Computed values

Na<sub>4</sub>In<sub>3</sub>AlTe<sub>8</sub> in P-42m by r²SCAN+rVV10 with the gap of HSE06, with independent particles -> k (film, λ = 248 nm) 2.06, index of refraction of the film at 248 nm 2.79
Hg<sub>9</sub>Sc<sub>2</sub>Ge<sub>4</sub>F<sub>24</sub> in P-3 by r²SCAN+D4 -> average volume per atom 15 Å³/atom
SiO2 in Ama2 by r2SCAN meta-GGA -> highest piezoelectric coupling k² for thickness-longitudinal vibration 0.8 %, largest d<sub>33</sub> over all crystal orientations 2.4 pC/N, piezoelectric coefficient e<sub>33</sub> along the direction of its maximum 0.13 C/m², highest e<sub>31</sub>,f of a substrate-clamped film 0.11 C/m², highest longitudinal piezoelectric g constant 71.0 mV m/N, max. harvester FoM e<sub>31</sub>,f²/ε 0.4 GPa
Hf2Sc2BiLaSr2O12 in Cc, temperature: 300 by Boltzmann equation in PET-MAD, on a structure that the potential relaxed and DFT didn't -> orientationally averaged κ<sub>ph</sub> at T = 300 K from the BTE with MLIP force constants 1.21 W/(m·K), BTE-calculated κ<sub>latt</sub> in the direction of easiest heat flow at 300 K (ML interatomic potential) 1.30 W/(m·K), lowest directional lattice thermal conductivity at 300 K from the Boltzmann transport equation with a machine-learning interatomic potential 1.12 W/(m·K), max/min LTC anisotropy at 300 K (MLIP-BTE) 1.16, direction-averaged LTC in the isotopically pure limit at 300 K (MLP-based phonon BTE) 1.21 W/(m·K), MLIP-BTE average phonon linewidth normalized by frequency at 300 K 5.67 %
orthorhombic MgGeN<sub>2</sub> in Pna2<sub>1</sub> by HSE06 hybrid DFT -> calculated E<sub>g</sub> (direct) 4.18 eV, ρ 4.43 g/cm^3, signed distance to the hull of all other phases (positive above) -249 meV per atom [expt.: density 4.41 g/cm³ (X-ray density, X-ray powder diffraction); MgGeN2 (Pna21): band gap 4.28 eV (film, optical transmittance)]
In<sub>4</sub>B<sub>9</sub>Se<sub>9</sub> in P-1, (010)-oriented surface by r2SCAN meta-GGA -> surface energy per unit area 0.1 J/m²
alpha-GeSe by HSE06+D3 -> net magnetic moment μ 0.0 Bohr magnetons per atom
AlSi<sub>4</sub>C<sub>4</sub>N in P3m1 by HSE06 hybrid DFT -> calculated electronic band gap 2.4 eV
SrCa<sub>6</sub>Pd<sub>3</sub>O<sub>12</sub> in C2 by r2SCAN meta-GGA -> compression modulus 118 GPa
Bi<sub>2</sub>GeSe<sub>4</sub> in Cm by r²SCAN+D4 -> average volume per atom 27 Å³/atom
Bi<sub>2</sub>S<sub>3</sub> in P-3m1 by r²SCAN+rVV10 -> E<sub>form</sub> -0.4 eV per atom [expt.: Bi2S3 (bismuthinite, Pnma): formation enthalpy -143.1 kJ/mol]
Ba<sub>2</sub>CaBi<sub>2</sub> in Pnma by r²SCAN+rVV10 -> average volume per atom 43 Å³/atom
Sn2P2S6 in Cmc21 by HSEsol -> E<sub>form</sub> -0.3 eV per atom
Al4O3(AsO4)2 in R32, temperature: 300 by Boltzmann equation in r²SCAN+D4 -> κ<sub>l</sub>,avg (300 K, phonon BTE, r2SCAN) 11.99 W/(m·K), lattice thermal conductivity along the least conductive direction at 300 K (dispersion-corrected r2SCAN) 6.56 W/(m·K), ratio of maximum to minimum directional lattice thermal conductivity at 300 K from the Boltzmann transport equation with the r2SCAN functional 2.24, mean relative phonon linewidth at 300 K (dispersion-corrected r2SCAN) 1.1 %, off-diagonal fraction κ<sub>OD</sub>/κ<sub>L</sub> at 300 K (BTE, r2SCAN) 2.94 %
BaPb in Cmcm by r²SCAN with the coupling to phonons -> γ (r2SCAN) 1.49 mJ/(mol K²)
LaCo4Sn3Sb9 in R3 by derived from AMSET without the carriers' screening of phonons (r²SCAN's bands fitted to HSE06's, with spin-orbit coupling), and from the phonons' Boltzmann equation (r²SCAN+rVV10) -> zT_max (n-type, 300 K, calculated κ<sub>lat</sub>) 0.41